Ga2Al2NP3 (R3m, #160), (11-20) surface, 3.7 Å thick film by HISS => computed band gap 3.4 eV
NdScGe (I4/mmm, #139) by DFT-HSE06 => computed band gap 0.0 eV
CdHfF6 (Fm-3m, #225), (001) surface, 4.2 Å thick film by DFT-HSE06 => computed band gap 6.3 eV
Zr2Ga (P63/mmc) by r²SCAN+D3(BJ) => computed band gap 0.0 eV; vs measured: Zr2Ga (C16, I4/mcm): band gap = 0 eV (a metal, no gap)
rock-salt KCl by AM05 => computed band gap 5.2 eV; vs measured: band gap = 8.5 eV
Hf2ZnIn (P4/mmm), (110) surface, 10.7 Å film by MS-PBEl => computed band gap 0.0 eV
NiCu4 (I4/m, #87) by DFT-HSE06 => computed band gap 0.0 eV; vs measured: Cu0.8Ni0.2 (alloy): band gap = 0 eV (metallic, no gap)
NiS2 (P21/c), sheet, 4 layers by HISS => computed band gap 2.4 eV; vs measured: bulk NiS2 (Pa-3): band gap = 0.27 eV
Sr2Sn3O8 (C2/m, #12), (110) surface, 16.7 Å thick film by HISS => computed band gap 4.5 eV
CoAg2Al2 (I4mm, #107), (110) surface, 14.6 Å thick film by r²SCAN+rVV10 => computed band gap 0.0 eV
As2S2Se (P2_1/c, #14), two-dimensional crystal, 2 layers thick by r²SCAN+D3(BJ) => computed band gap 1.9 eV; vs measured: bulk As2S2Se (amorphous): optical gap = 2.1 eV
PtGaSi, (101) film, about 10 Å thick (on the ordered crystal's own axes), with In for the outermost Ga by DFT-HSE06 => computed band gap 0.0 eV
RbPt2S3 (R-3m, #166) by HLE17 => computed band gap 1.6 eV
Hf2PdS6 (P-1, #2) by DFT-HSE06 => computed band gap 1.4 eV
Zr3VSe8 (R-3m) by rVV10 => computed band gap 0.0 eV
CsLaTe2 (R3m, #160), (11-20) surface, 4.7 Å thick film by DFT-HSE06 => computed band gap 3.0 eV